Computed values

HSE06 run on Li₂SbSe₃ (P1̄) finished: calculated bandgap = 1.97 eV
HSE06 run on Na6TeO6 (R-3) finished: calculated bandgap = 3.69 eV
r2SCAN run on Ag₃Ga(PO₄)₂ (C2/m) finished: calculated bandgap = 2.00 eV
HSE06 run on barium magnesium sulfide BaMg₂S₃ (Immm) finished: calculated bandgap = 2.94 eV
HSE06 run on barium indium oxide Ba₂In₂O₅ (Ima2) finished: calculated bandgap = 2.19 eV; vs expt.: optical gap = 2.94 eV (at an unstated temperature, by diffuse reflectance spectroscopy, on a polycrystal)
PBEsol run on lanthanum scandium germanide LaScGe (I4/mmm) finished: calculated bandgap = 0.00 eV
HSE06 run on hexagonal BaAl₂O₄ (P6₃) finished: calculated bandgap = 5.80 eV; vs expt.: optical gap = 6.5 eV (roughly, at 10 K, by ultraviolet excitation spectroscopy, on a powder)
r2SCAN run on CdSb₂O₅ (Pbca) finished: calculated bandgap = 1.69 eV
HSE06 run on sodium aluminum arsenide Na₃AlAs₂ (Ibam) finished: calculated bandgap = 1.64 eV
G0W0 with spin-orbit coupling run on Rb2LiScF6 (Fm-3m) finished: calculated bandgap = 12.08 eV
HSE06 run on barium tantalum oxide Ba₃Ta₂O₈ (R3̄m) finished: calculated bandgap = 6.05 eV
HSE06 run on Ca₂GaSbN₄ (Pmn2₁) finished: calculated bandgap = 2.10 eV